Simulation summary

SrCaPb (Pnma) by SevenNet-0 (machine-learned potential) -> volume 37 Å³/atom; vs expt.: volume 35.84 Å³/atom (diffraction)